Calculated properties

InGaSe2 in R3m was studied in r2SCAN+SOC (remark: doubtful: it includes the strain energy of another functional's geometry), where its E_f equals -0.65 eV per atom.
Experiment gives HfGeO4 (I41/a) a volume of 10.34 Å³/atom (diffraction). scheelite-type hafnium germanate was studied in DFT (PBE), where its volume equals 10.6 A^3/atom.
Within DFT (PBEsol), a neutral Pt-on-Mo antisite defect in Cr3Si-type PtMo3 (32-atom cell) is found to have an average nearest-neighbor outward relaxation at the defect site of -0.002 Å and a largest atomic shift in the host crystal of 0.070 Å.
Within DFT (LDA), the (11-20) surface of HfWCN in P3m1 (7.4 Å film) (remark: doubtful: it includes the strain energy of another functional's geometry) is found to have a γ_surf of 3.38 J/m².
A Br atom occupying a S lattice site in Sb2SSeTe in R3m (under -1.5% of biaxial strain in the (0001) plane, 1 in 7) was studied in DFT (LDA), where its substitution energy equals 0.33 eV.
A neutral C vacancy (next to 4 Si) in WSiC2 in P3m1 (under -0.5% of biaxial strain in the (0001) plane (on the ordered crystal's own axes), 32-atom cell) was studied in PW91, where its DOS within ~0.4 eV of E_F equals 0.363 states/eV per atom.
When HgS (F-43m) is measured, the optical gap is 0.54 eV (film, absorption edge from transmission and reflection). Within hybrid DFT (HSE06), zinc-blende mercury sulfide is found to have a calculated band gap of 0.46 eV.
Within DFT (r2SCAN), a Ge atom occupying an As lattice site in CuZrSiAs in P4/nmm (1 in 8) is found to have a substitution energy of 0.65 eV.